Computed values

Compound & Symmetry & Case & Functional & Result & observed \\
\hline
orthorhombic K2WSe4 (potassium tetraselenotungstate) & Pnma & - & hybrid DFT (HSE06) & calculated band gap Eg 2.0 eV & - \\
rhombohedral PbCa6SI6Cl6 & R-3 & temperature: 300 & Boltzmann equation in PET-MAD, on a structure that the potential relaxed and DFT didn't & off-diagonal share of the lattice thermal conductivity at 300 K in an MLIP-based BTE calculation 29 %; four-phonon scattering fraction for heat-carrying phonons at 300 K (BTE, MLIP) 8 %; cutoff MFP giving half of the total lattice thermal conductivity at 300 K by the BTE with a machine-learned force field 14.5 nm & - \\
tetragonal BiHfMg & I4/mmm & - & r²SCAN, from the Fermi surface & average unscreened plasma frequency 3.80 eV & - \\
cubic ZnRu2Nb & Fm-3m & - & DFT (PBEsol) & formation energy from the elements -0.2 eV per atom & - \\
tetragonal HgLi2GeTe4 & I-42m & - & r²SCAN with spin-orbit coupling & E_inv (r2SCAN, negative for inverted bands) 0.04 eV & - \\
NbSeBr3 & P63/m & - & r²SCAN+D4 & net magnetic moment μ 0.0 μB per atom & - \\
Li4ZnAl & P3m1 & - & DFT (r2SCAN) & net magnetic moment μ 0.0 μB per atom & - \\
tetragonal Ir2RuNi & I4/mmm & - & DFT (r2SCAN) & D_calc 17.11 g/cc; energy above the lowest-energy combination of other phases 64 meV/atom; cohesive energy per atom 6.27 eV per atom; DOS at the Fermi level 1.06 per eV per atom & - \\
monoclinic SnAg3F7 & Cm & - & DFT (r2SCAN) & atomic volume 14 A^3/atom & - \\
orthorhombic GaTeF & Pnnm & - & r²SCAN+rVV10 & wavenumber of the lowest optical phonon at the Γ point 26 cm-1; highest Γ-point phonon frequency including LO–TO splitting 609 cm-1 & - \\
monoclinic UHg2O4 & P2/m & - & r²SCAN+rVV10 & formation energy from the elements -2.0 eV per atom & - \\
tetragonal PdBeS2 & P4_2/mmc & - & hybrid DFT (HSE06) & atomic volume 16 A^3/atom & - \\
monoclinic CaSb2 (calcium diantimonide) & P2_1/m & - & linear response in PBEsol & λe-ph 0.51 & electron–phonon coupling constant 0.458 (monoclinic, single crystal, by McMillan's formula, specific heat and Tc) \\
tetragonal PtNa2As2 & P4/mbm & - & DFT (r2SCAN) & atomic volume 20 A^3/atom & - \\
orthorhombic CdCaLi & Imm2 & wavelength: 633, thickness: 10 & DFT (PBEsol) & CIE b* 10; chroma in the L*a*b* color space 10; flat-surface solar absorptance 24 %; visible light transmittance of a film 10 nm thick 54 %; hyperbolic bandwidth 0.00 eV; 633 nm reflectivity contrast between light polarizations 4 points & - \\
K2(OH)Br & P21/m & - & r²SCAN+rVV10 & Brillouin figure (n⁷p²/ρv)_max 94.5 10⁻⁹ m² s/kg; pressure derivative of the average refractive index (dn/dP) 16.09 10⁻³ per GPa; maximum stress-optic coefficient 4.4 per TPa; highest AO figure of merit for longitudinal acoustic waves 5.49 10⁻¹⁵ s³/kg & - \\
tetragonal Mg4KAs3 & P4/mmm & - & r²SCAN, of the electrons alone, at long wavelengths & birefringence δ 0.246; index of refraction (n) 2.569 & - \\
trigonal Al2ScBC2O2 & P-3m1 & - & DFT (r2SCAN) & static relative permittivity 13 & - \\
trigonal TaHfB2P & P3m1 & - & DFT (r2SCAN) & atomic volume 12 A^3/atom & - \\
monoclinic CaSrIBr3 & P2_1/c & - & r²SCAN+rVV10 & formation energy from the elements -2.2 eV per atom & - \\
hexagonal RhAlO3 & P6_3/mmc & - & hybrid DFT (HSE06) & calculated minimum direct band gap 3.85 eV & - \\
monoclinic Rh3Te4 & C2/m & element: Te & r²SCAN+rVV10, harmonic & RMS displacement of Te along one axis at 298 K (r2SCAN+rVV10) 0.078 angstrom & - \\
YP2O6F & I212121 & - & DFT (r2SCAN) & calculated minimum direct band gap 6.19 eV & - \\
perovskite potassium copper fluoride & I4/mcm & - & r²SCAN+rVV10 & K0 70 GPa & - \\